Computed values

With PET-OMat-S (machine-learned potential), we obtain for diamond cubic Si in Fd-3m a volume of 20.4 Å³/atom. Experiment gives it a volume of 20.02 Å³/atom (298 K, diffraction). With SevenNet-0 (machine-learned potential), we obtain for rhombohedral iridium cobalt silicide (IrCo3Si4) in R3 (uniaxial strain ∥ [0001]: +1%) (remark: without LO-TO splitting) a highest zone-center phonon frequency of 391 cm-1. With r²SCAN, we obtain for cubic intermetallic CoPb in Pm-3m (at the lattice parameters of CoSn) a calculated band gap of 0.00 eV. Calculations on rhombohedral GeHf2N4 in R3m with PBEsol yield a mean electron effective mass of 0.17 m_e. Calculations on tetragonal copper indium oxide (CuInO2) in P4mm with PET-OMat-S (machine-learned potential) yield a volume of 13.4 Å³/atom. Experiment gives CuInO2 (R-3m) a volume of 13.60 Å³/atom (diffraction). Calculations on monoclinic WO3 in P21/c (uniaxial strain ∥ [010]: +2%) with PBEsol yield an energy relative to the unstrained cell of 0.980 meV/atom and a uniaxial stress, positive in tension of 1.153 GPa. With PET-OMat-S (machine-learned potential), we obtain for monoclinic Hf5N5O2 in C2/m (ε_biax = -1.6% in the (001) plane) an energy relative to the unstrained cell of 10.09 meV/atom and a mean in-plane stress, positive in tension of -8.718 GPa. Calculations on tetragonal strontium iron platinum oxide (Sr2FePtO6) in P4/mmm with PW91 yield a net magnetic moment of 0.47 μB/atom.